{"formula": "Ba3As2P4N8O6", "sg": "P-1", "case": "+1.2% uniaxial strain along [001]", "xc": "r²SCAN", "remark": "without LO-TO splitting", "highest-frequency Γ mode without LO–TO splitting [1/cm]": 1181}
{"formula": "SrRuO3", "sg": "I4/mcm", "case": "+1% biaxial strain in the (110) plane, other dimensions held", "xc": "PET-OMat-S (machine-learned potential)", "remark": "without LO-TO splitting", "highest-frequency Γ mode without LO–TO splitting [1/cm]": 601}
{"formula": "ordered Mg0.25Cd0.75Te", "sg": "Pmm2, No. 25", "case": "+1.2% shear deformation between [001] and [010]", "xc": "PBEsol", "remark": "without LO-TO splitting", "highest-frequency Γ mode without LO–TO splitting [1/cm]": 251}
{"formula": "Ti2Mo2C3", "sg": "C2/m, No. 12", "case": "+2.25% equibiaxial strain in (001), other strain components zero", "xc": "PBEsol", "remark": "without LO-TO splitting", "highest-frequency Γ mode without LO–TO splitting [1/cm]": 703}
{"formula": "In2Al4N5P", "sg": "P3m1, No. 156", "xc": "PBEsol", "remark": "without LO-TO splitting", "highest-frequency Γ mode without LO–TO splitting [1/cm]": 779}
{"formula": "YInH6", "sg": "R-3m", "xc": "PET-MAD-S 1.6 (machine-learned potential)", "remark": "without LO-TO splitting", "highest-frequency Γ mode without LO–TO splitting [1/cm]": 1477}
{"formula": "Cs4Cu3Ag", "sg": "Pmm2, No. 25", "case": "ε_biax = +2% in the (001) plane", "xc": "PET-OMat-S (machine-learned potential)", "remark": "without LO-TO splitting", "highest-frequency Γ mode without LO–TO splitting [1/cm]": 172}
{"formula": "ordered Cd0.8Hg0.2S0.2Te0.8", "sg": "R3m, No. 160", "xc": "r²SCAN", "remark": "without LO-TO splitting", "highest-frequency Γ mode without LO–TO splitting [1/cm]": 265}
{"formula": "Pb4SnSe3Te2", "sg": "R3m, No. 160", "xc": "PET-OMat-S (machine-learned potential)", "remark": "without LO-TO splitting", "highest-frequency Γ mode without LO–TO splitting [1/cm]": 144}
{"formula": "ordered Mg0.5Hg0.5SnP2", "sg": "I-4, No. 82", "case": "under uniaxial strain of -1.6% in the [001] direction", "xc": "PBEsol", "remark": "without LO-TO splitting", "highest-frequency Γ mode without LO–TO splitting [1/cm]": 362}
{"formula": "Ca3SnF2", "sg": "Cmcm, No. 63", "case": "ε_biax = +0.8% in the (001) plane", "xc": "PBEsol", "remark": "without LO-TO splitting", "highest-frequency Γ mode without LO–TO splitting [1/cm]": 399}
{"formula": "Ru2TiCN2", "sg": "I4/mmm", "xc": "PBEsol", "remark": "without LO-TO splitting", "highest-frequency Γ mode without LO–TO splitting [1/cm]": 757}
{"formula": "Sc2HfCu", "sg": "P4/mmm", "case": "+1% uniaxial strain along [001]", "xc": "BEEF-vdW", "remark": "without LO-TO splitting", "highest-frequency Γ mode without LO–TO splitting [1/cm]": 178}
{"formula": "Ga4AlAsBi4", "sg": "R3m, No. 160", "xc": "PET-OMAD-S (machine-learned potential)", "remark": "without LO-TO splitting", "highest-frequency Γ mode without LO–TO splitting [1/cm]": 285}
{"formula": "antifluorite Mg2C", "case": "ε_biax = +1.5% in the (110) plane", "xc": "LDA", "remark": "without LO-TO splitting", "highest-frequency Γ mode without LO–TO splitting [1/cm]": 423}
{"formula": "Ag3PdNi", "sg": "P2/m, No. 10", "case": "pressure: 4 GPa", "xc": "EAM (force field)", "remark": "without LO-TO splitting", "highest-frequency Γ mode without LO–TO splitting [1/cm]": 230}
{"formula": "Ag2CuSiTe4", "sg": "I-42m, No. 121", "case": "under uniaxial strain of +2% in the [001] direction", "xc": "r²SCAN", "remark": "without LO-TO splitting", "highest-frequency Γ mode without LO–TO splitting [1/cm]": 320}
{"formula": "MnP-type NiSi", "sg": "Pnma, No. 62", "case": "ε_biax = +1% in the (100) plane", "measured": "NiSi (Pnma): highest zone-centre phonon 398 cm⁻¹ (film, Raman scattering at room temperature)", "xc": "HSE06", "remark": "without LO-TO splitting", "highest-frequency Γ mode without LO–TO splitting [1/cm]": 411}
{"formula": "Mg3ZnSn2O8", "sg": "R-3m", "xc": "PBEsol", "remark": "without LO-TO splitting", "highest-frequency Γ mode without LO–TO splitting [1/cm]": 695}
{"formula": "Sr2Ir2AlSi", "sg": "P4mm, No. 99", "case": "ε_biax = -3% in the (001) plane", "xc": "HSE06", "remark": "without LO-TO splitting", "highest-frequency Γ mode without LO–TO splitting [1/cm]": 395}
{"formula": "Y2CuZnAs2O2", "sg": "P-4m2, No. 115", "case": "ε_biax = +0.8% in the (110) plane", "xc": "PBEsol", "remark": "without LO-TO splitting", "highest-frequency Γ mode without LO–TO splitting [1/cm]": 535}
{"formula": "Ag2CdHfS2Te2", "sg": "Fmm2, No. 42", "xc": "r²SCAN", "remark": "without LO-TO splitting", "highest-frequency Γ mode without LO–TO splitting [1/cm]": 341}
{"formula": "Li2TeIBr5", "sg": "Cm", "case": "+2% uniaxial strain along [100]", "xc": "HSE06+D3", "remark": "without LO-TO splitting", "highest-frequency Γ mode without LO–TO splitting [1/cm]": 261}
{"formula": "LaRh2B2O", "sg": "I4/mmm, No. 139", "case": "+4.5% shear deformation between [110] and [001]", "xc": "r²SCAN", "remark": "without LO-TO splitting", "highest-frequency Γ mode without LO–TO splitting [1/cm]": 609}